{"formula": "Ag2 Al3 Co1", "sg": "P4/mmm", "xc": "PBEsol", "net moment [μB/atom]": 0.09}
{"formula": "Ca2 Mn1 S3", "sg": "C2/m", "case": "at 4 GPa", "xc": "HSE06", "net moment [μB/atom]": 0.00}
{"formula": "Mn7 Pb1", "sg": "Fm-3m", "xc": "TM", "net moment [μB/atom]": 3.23}
{"formula": "Co3NiAl2", "sg": "Cm", "case": "+1.6% biaxial strain in the (100) plane, other dimensions held", "xc": "HSEsol", "net moment [μB/atom]": 0.98}
{"formula": "B1 Co2", "sg": "I4/mcm", "xc": "LDA", "net moment [μB/atom]": 0.51, "measured": "saturation moment per atom = 0.507 μB (printed per 3d atom)"}
{"formula": "1:2 ordered perovskite Ba3NiNb2O9", "xc": "LC-ωPBE", "net moment [μB/atom]": 0.13, "measured": "saturation moment per atom = 0.1467 μB (polycrystal, in a saturating field, 1.4 K, high-field DC magnetization)"}
{"formula": "Cu2 S5 Sr2 U1", "sg": "C2/m", "xc": "HISS", "net moment [μB/atom]": 0.20}
{"formula": "Co1 Cu5 In4", "sg": "P3m1", "case": "on the lattice of CoAg4Cu5", "xc": "PBEsol", "net moment [μB/atom]": 0.11}